Calculated properties

Compound, Symmetry, Case, Method, Theoretical band gap E_g [eV], measured
Cs2Sb2Al2O7, P-3m1, -, HSE, 4.76, -
Cd2MgO3 (010) surface, Cc, 10.4-Å-thick slab, HSE, 2.36, -
Ag2Au6Zn3 (100) surface, C2/m, 4.6-Å-thick slab, GGA-PBEsol, 0.00, -
Co2IrNi, -, "(11-20)-oriented slab, ~8 Å thick, outermost Co replaced by Pt", HSE, 0.00, -
ReS4W, Pmmn, "freestanding sheet, layer number N = 1", HSEsol, 0.00, -
BaCu2Se2 (001) surface, Pnma, 10.6-Å-thick slab, HISS, 1.74, "bulk BaCu2Se2 (Pnma): band gap 1.8 eV (powder, 295 K, diffuse reflectance)"
Sc2SbTe, P63/mmc, "(11-20) surface, 6.1 Å film", HSE, 0.00, -
Hf5S2Se10Zr, P1, -, evGW0@r²SCAN, 1.29, -